Sc4AsSe3 [Cmmm] by r2SCAN meta-GGA → reflectance (450 nm) 22 %, reflectance (550 nm) 14 %, reflectance (633 nm) 19 %, reflectance (650 nm) 24 %
IrCrCaO6 [P-31c], 193Ir Mössbauer parameters by r2SCAN meta-GGA → isomer shift against Ir metal (Ir) 0.63 mm/s
RbSrRuO3 [C2/m] by r2SCAN meta-GGA → Curie Weiss temperature -587 K
barium zinc fluoride [I41/a] by r2SCAN meta-GGA → volume 16.6 Å³/atom; vs measured: BaZnF4 (Cmc21): volume 14.79 Å³/atom (10 K, diffraction)
Y6PtAs2Se3 [C2/m] by r2SCAN meta-GGA → bulk modulus 76 GPa
EuLa3O4Cl4 [Pmm2] by r2SCAN meta-GGA → calculated least direct gap 0.37 eV
SnCuGd3S7 [P63] by r2SCAN meta-GGA → Curie Weiss temperature -2.1 K
Zr2V3Ru [R-3m] by r2SCAN meta-GGA → volume 16.5 Å³/atom
LaAuGe3 [I4mm] by r2SCAN meta-GGA (remark: elastically unstable) → density 8.63 g/cm³
Cs3Nb2AsSe11 [Cc] by r²SCAN+rVV10 → electrons per atom (filled shells, Se 4p) 4.4, band centre from the valence band top (filled shells, Se 4p) -2.32 eV
AlInHgTe4 [I-4] by r²SCAN shifted to the HSE06 gap + SOC → refractive index at 589 nm (across c) 3.70, refractive index at 589 nm (along c) 3.54
Sn4Ba [Cmcm] by r2SCAN meta-GGA → formation energy -0.32 eV/atom
thulium pentaphosphide [P21/m] by r2SCAN meta-GGA → mean Bader basin volume (Tm) 15.7 Å³, mean Bader basin volume (P) 20.7 Å³
SrHfZr2N4 [R3m] by r2SCAN meta-GGA → interband ε2 (3 eV) 1.8, interband ε2 (5 eV) 4.9
ScCuIn [P-62m] by r2SCAN meta-GGA → states at the Fermi level per eV per atom of its element (Sc 3d) 0.58, states at the Fermi level per eV per atom of its element (Cu 3d) 0.056, states at the Fermi level per eV per atom of its element (In 5s) 0.020, states at the Fermi level per eV per atom of its element (In 5p) 0.19
PtRhFeTi [I-4m2] by r2SCAN meta-GGA → nearest neighbours (Fe–Rh) 2.69 Å, nearest neighbours (Ti–Pt) 2.69 Å, nearest neighbours (Ti–Rh) 2.69 Å